{"compound": "Ca2AuAs2", "space_group": "#187", "method": "r2SCAN meta-GGA", "B0 [GPa]": 58}
{"compound": "Ni6ZnGa5", "space_group": "#187", "method": "r2SCAN meta-GGA", "B0 [GPa]": 143}
{"compound": "ordered LiGa0.5Al0.5O2", "space_group": "#10", "method": "r2SCAN meta-GGA", "B0 [GPa]": 148}
{"compound": "Hf2GeTe2", "space_group": "#62", "method": "r²SCAN+D4", "B0 [GPa]": 84}
{"compound": "W3B4", "space_group": "P-4m2", "method": "r2SCAN meta-GGA", "B0 [GPa]": 347}
{"compound": "Y16CuSi11", "space_group": "#81", "method": "r2SCAN meta-GGA", "B0 [GPa]": 71}
{"compound": "HfTa2B2C2", "space_group": "P-6m2", "method": "r2SCAN meta-GGA", "B0 [GPa]": 301}
{"compound": "MgFe2O4", "space_group": "#91", "method": "r2SCAN meta-GGA", "B0 [GPa]": 183, "lab value": "MgFe2O4 (spinel, Fd-3m): bulk modulus = 170.5 GPa (300 K, powder XRD equation of state)"}
{"compound": "Li2Si2O5", "space_group": "#37", "method": "r2SCAN meta-GGA", "B0 [GPa]": 82}
{"compound": "RhCu7Al6", "space_group": "#160", "method": "r2SCAN meta-GGA", "B0 [GPa]": 150}
{"compound": "Mn2Fe6AuN9", "space_group": "#166", "method": "r2SCAN meta-GGA", "B0 [GPa]": 172}
{"compound": "TiSn4O6", "space_group": "#114", "method": "DFT (PBEsol)", "B0 [GPa]": 28}